Simulation summary

alpha-lithium iridate in C2/m, no. 12; SCAN; average volume per atom 8.9 Å3/atom
Y-124 in Cmmm, no. 65; revPBE+D3, Reuss's bound, as under hydrostatic pressure; incompressibility 104 GPa [expt.: bulk modulus = 120 GPa (adiabatic)]
thallous oxide in R-3m, no. 166; optB88-vdW; average volume per atom 23.9 Å3/atom [expt.: volume = 22.51 Å³/atom (diffraction)]
GaMnFe2 in Fm-3m, no. 225; r2SCANh; E_f -0.03 eV per atom
huanzalaite (magnesium tungsten oxide); SCAN; E_f -2.66 eV per atom [expt.: formation enthalpy = -345.2 kcal/mol (298 K)]
minium (lead tetroxide), using the r²SCAN-relaxed structure; HSE06 with spin-orbit coupling; theoretical bandgap energy 2.03 eV [expt.: band gap = 2.25 eV (red lead)]
NiLa in Cmcm, no. 63; r2SCAN+D4; unit-cell parameter a 3.800 Å; b lattice parameter 10.959 Å; lattice constant c 4.316 Å [expt.: a = 3.907, b = 10.81, c = 4.396 Å (on the paper's own axes)]
NiWO4 in P2/c; optB86b-vdW; average volume per atom 10.6 Å3/atom [expt.: volume = 10.65 Å³/atom (diffraction)]
ilmenite NaBiO3 in R-3; revPBE; E_f -1.04 eV per atom
B2 caesium iodide; r2SCAN+D4; E_f -1.78 eV per atom [expt.: formation enthalpy = -336.7 kJ/mol, or -1.745 eV/atom (B2, 298 K)]
cubic silver tungsten oxide; optB86b-vdW; unit-cell parameter a 9.356 Å [expt.: a = 9.35 Å (powder)]
niobium(V) bromide in P-1, no. 2; HSEsol; unit-cell parameter a 6.686 Å; b lattice parameter 7.240 Å; lattice constant c 9.731 Å; α 109.16 deg; unit-cell angle β 90.89 deg; unit-cell parameter γ 116.09 deg
Heusler Rh2CuSn in Fm-3m; optB88-vdW; E_f -0.31 eV per atom
indium(III) phosphide; BEEF-vdW, with its ensemble's spread; E_f -0.23 eV per atom [expt.: formation enthalpy = -88.7 kJ/mol (298 K)]
Ba3MgTa2O9 in P-3m1; HSE06; average volume per atom 13.6 Å3/atom [expt.: volume = 13.65 Å³/atom (diffraction)]
GdN in Fm-3m; revPBE; E_f -1.42 eV per atom [expt.: formation enthalpy = -331 kJ/mol, or -1.72 eV/atom (rock salt)]
schafarzikite (FeSb2O4); r2SCANh; unit-cell parameter a 8.658 Å; lattice constant c 5.876 Å [expt.: a = 8.59, c = 5.913 Å (schafarzikite, natural mineral)]
rock-salt LaS in Fm-3m; AM05; G (polycrystalline average) 41.9 GPa; isotropic Young's modulus 108 GPa; Poisson's ratio (polycrystalline average) 0.293; c11 213 GPa; c12 24.9 GPa; c13 24.9 GPa
orthorhombic silicon(IV) sulfide; MS2; unit-cell parameter a 6.033 Å; b lattice parameter 10.123 Å; lattice constant c 5.588 Å [expt.: a = 5.564 Å (structure determination, on the paper's own axes)]
CsB3O5 in P212121; optB86b-vdW; unit-cell parameter a 6.221 Å; b lattice parameter 8.523 Å; lattice constant c 9.093 Å [expt.: a = 6.18, b = 8.48, c = 9.17 Å (diffraction, on the paper's own axes)]
chalcopyrite silver gallium diselenide; vdW-DF3-opt2; G (polycrystalline average) 14.9 GPa; isotropic Young's modulus 41.1 GPa; Poisson's ratio (polycrystalline average) 0.376; c11 71.9 GPa; c12 48.8 GPa; c13 48.1 GPa [expt.: C11 = 80.1 GPa (inelastic neutron scattering), C12 = 51.6 GPa (inelastic neutron scattering), C13 = 52.6 GPa (inelastic neutron scattering)]
zinc telluride; optB86b-vdW; unit-cell parameter a 6.130 Å [expt.: a = 6.09 Å (zincblende, 300 K)]
cubic perovskite strontium metagermanate; RPBE; E_f -1.95 eV per atom
orthorhombic chromium monoboride; PET-OMATPES (a learned potential that was trained on r2SCAN), at its own relaxed structure and not DFT's; E_f -0.54 eV per atom [expt.: formation enthalpy = -78.9 kJ/mol (orthorhombic, 298 K)]